Computed values

formula	symmetry	system	experiment	theory	average volume per atom [A^3/atom]
SrCdH2O2F2	#6	-	-	r2SCAN+D3(BJ)-ATM	12.8
BaMnGa2Ge	P4/mmm	-1.2% biaxial strain in the (100) plane	-	WC	20.2
Pt3Ag2	#12	-	-	r2SCAN	15.9
Mg2Zr3TiO10	Cm	-	-	r2SCAN	12.9
D022 TaAl3	-	+2% isotropic strain within the (001) plane	unstrained TaAl3 (I4/mmm): volume 15.75 Å³/atom (293 K, diffraction)	r2SCAN	16.1
K2S2O5	#11	-2.25% isotropic strain within the (001) plane	unstrained K2S2O5 (P21/m): volume 17.50 Å³/atom (diffraction)	SOGGA	17.3
Ba2Ga	#140	-	-	PET-MAD-S 1.6 (machine-learned potential)	44.0
Cs2Al2As2S	#12	at 8 GPa	-	rMS-RPBEl	25.4
Ca4Po3Te	Pm-3m	+1.2% biaxial strain in the (001) plane	-	PET-MAD-S 1.6 (machine-learned potential)	34.7
NaCdAsO4	#82	-	NaCdAsO4 (Pnma): volume 13.66 Å³/atom (293 K, diffraction)	r2SCAN	16.4
CaLaAuGa	#216	-	-	HSEsol	25.0
Zr2SSeTe2	P3m1	-2% biaxial strain in the (0001) plane	-	r2SCAN+rVV10	26.9
MnNi3Ga2	P-3m1	+1.5% biaxial strain in the (0001) plane	-	r2SCAN	12.3
ScGe2TaO6	#38	-	-	MS1	13.7
Pd2InGa	#123	-	-	MACE-MPA-0 (machine-learned potential)	16.4
RhPt5	#12	-	-	HSE03	14.9